Simulation summary

r²SCAN+rVV10 predicts that a zinc-on-copper substitution (site 1 of 2) in PdNi4Cu3 [P2/c] (sublattice concentration 1/12) (remark: doubtful: it includes the strain energy of another functional's geometry) has an energy of substitution of -0.61 eV.

r²SCAN+SOC gives neutral antisite zirconium on the niobium sublattice (site 1 of 2) in ZrNb3N4 [P-6m2] (calculated in a cell of 32 atoms) a N(E) within ~0.4 eV of EF of 0.261 states/eV per atom.

BLYP gives a (11-20)-oriented surface of CaSnO3 [R-3] (11.0 Å thick film) an electron affinity χ of 3.44 eV.

TASK gives the (11-20) surface of BaPdZnAl [R3m] (6.5 Å film) a N(E) within ~0.2 eV of EF of 0.347 states/eV per atom.

HISS gives Mg substituting for Cu in Pt7Cu [Fm-3m] (1 in 4) a N(E) within ~0.4 eV of EF of 0.746 states/eV per atom.

LDA predicts that a (100)-oriented surface of ZrIn3 [I4/mmm] (10.6 Å thick film) has a N(E) within ~0.2 eV of EF of 0.760 states/eV per atom.

PBEsol gives a calcium-on-strontium substitution (16-fold site) in Sr3Ag9Zn2 [Immm] (doped with 16.7% calcium) a N(E) within ~0.4 eV of EF of 0.379 states/eV per atom.

PBEsol predicts that a (10-10)-oriented surface of CsMgI3 [P63/mmc] (21.1 Å thick film) has a surface energy of 0.07 J/m^2.

PBEsol gives a (110) film of MgTaPt2 (about 12 Å thick, with Cd for the outermost Mg) a N(E) within ~0.2 eV of EF of 0.598 states/eV per atom.

PBEsol predicts that TaCoNiAl [F-43m] has a N(E) within ~0.2 eV of EF of 0.981 states/eV per atom and a mean Fermi velocity ⟨vF⟩ of 2.226 10⁵ m/s.

rVV10 gives CePd2In8 [C2/m] a N(E) within ~0.4 eV of EF of 1.373 states/eV per atom.

HSE06 gives a (010)-oriented surface of Pb4SnS4Se [Cm] (6.3 Å thick film) a surface energy of 0.40 J/m^2.

LDA gives a neutral vacant zinc site in Zr4ZnO2 [P21/m] (calculated in a cell of 28 atoms) a N(E) within ~0.4 eV of EF of 0.511 states/eV per atom.

HSE12 predicts that Ni3V2O8 [Cmce] has a calculated largest spacing between adjacent energy levels near the Fermi level of 4.148 eV, a calculated gap between the highest occupied and lowest unoccupied levels of 4.148 eV and a largest single-site spin moment (m_max) of 1.752 μ_B. When Ni3V2O8 (Cmce) is measured, the band gap is 2.29 eV (Kagome staircase, single crystal, 300 K, optical absorption) and the ordered moment is 2.4 μB (single crystal, for Ni, 0.1 K, single-crystal neutron diffraction).

r²SCAN gives P substituting for Te (site 1 of 2) in Sc6As2Te3Se [P-1] (1 in 9) an energy of substitution of -0.76 eV.

r²SCAN gives Sc6TeS4 [C2/m] a mean atomic volume of 19.9 Å³/atom.